Calculated properties

Compound & Space group & System & Method & Remark & Result & measured \\
\hline
Li3AlP2 & Ibam & - & PBE & - & net spin moment 0.00 μB per atom & - \\
vacancy-ordered double perovskite rubidium hexachlorostannate & - & gap: HSE06, wavelength: 589, thickness: 500 & r²SCAN with independent particles and HSE06's gap, where absorption reaches 1 per μm & 0.49 eV above the gap & E(α = 1 μm⁻¹) 4.37 eV & - \\
KLa2NbO6 & P-31m & - & r2SCAN & - & theoretical smallest direct gap 3.62 eV & - \\
TlInO2 & P6_3/mmc & - & r2SCAN & - & net spin moment 0.00 μB per atom & - \\
YMnIn & Amm2 & - & r2SCAN & - & volume per atom 23.7 A^3/atom & - \\
Nb2IrB2 & P4/mnc & - & PBE & - & enthalpy of formation -0.68 eV per atom & - \\
cesium aluminum sulfate & P-3 & - & HSE06 & - & theoretical E_gap 7.83 eV & - \\
CeScPSe & R3m & - & PBE & - & volume per atom 22.5 A^3/atom & - \\
K2CuTaS4 & Fddd & - & HSE06 & - & enthalpy of formation -1.21 eV per atom & - \\
RbCuZrSe3 & Cmcm & - & PBE & - & enthalpy of formation -1.14 eV per atom & - \\
RaZrF6 & R-3 & - & HSE06 & - & theoretical smallest direct gap 9.15 eV & - \\
Cs2CdGeCl6 & Fm-3m & - & r2SCAN & - & crystal density 3.75 g/cc; E_compound − E_competing phases 23 meV/atom; cohesive energy of the solid 3.05 eV per atom & - \\
WPt3Zn & Imm2 & no spin & r2SCAN & - & enthalpy of formation -0.36 eV per atom & - \\
barium iron molybdate & P4/mmm & - & r2SCAN & the magnetic order is undecided & highest magnetic moment on any atom 3.78 Bohr magnetons; net magnetization 0.35 T; abs((N_↑ − N_↓)/(N_↑ + N_↓)) at EF 100 %; ferromagnetic stabilization energy relative to the lowest competing magnetic order 0.5 meV per magnetic atom & Ba2FeMoO6 (Fm-3m): ordered moment = 4.1 μB (for Fe, give or take 0.1, at 10 K, by neutron diffraction, on a powder), saturation moment per atom = 0.37 μB (polycrystal, 8 K, SQUID magnetometry) \\
NbV2O7 & R-3m & - & r2SCAN & - & net spin moment 0.10 μB per atom & - \\
KFeI4 & P4/nbm & - & r²SCAN+U & - & enthalpy of formation -0.74 eV per atom & - \\
VCl2 & Pmmn & - & r²SCAN+U & - & crystal density 2.97 g/cc; E_compound − E_competing phases 75 meV/atom & VCl2 (hexagonal, P-3m1): density = 3.09 g/cm³ \\
Rb3(OH)3·2H2O & P1 & - & r²SCAN+rVV10 & - & volume per atom 12.0 A^3/atom & - \\
PdTeCl2 & P-1 & - & r²SCAN+rVV10 & - & volume per atom 24.2 A^3/atom & - \\
TaNbBi2 & P4mm & - & PBE & - & crystal density 11.23 g/cc; E_compound − E_competing phases 59 meV/atom; cohesive energy of the solid 4.99 eV per atom; density of states at the Fermi level 0.90 per eV per atom & - \\
Lu2MoO6 & I-42m & - & r2SCAN & - & theoretical E_gap 3.68 eV & - \\
KNa2Sb & Fm-3m & - & r2SCAN & - & net spin moment 0.00 μB per atom & - \\
Ta10V2O7 & Amm2 & - & PBE & - & enthalpy of formation -1.44 eV per atom & - \\
Ta5W3PdSe & P4/nmm & - & PBE & - & theoretical E_gap 0.00 eV & - \\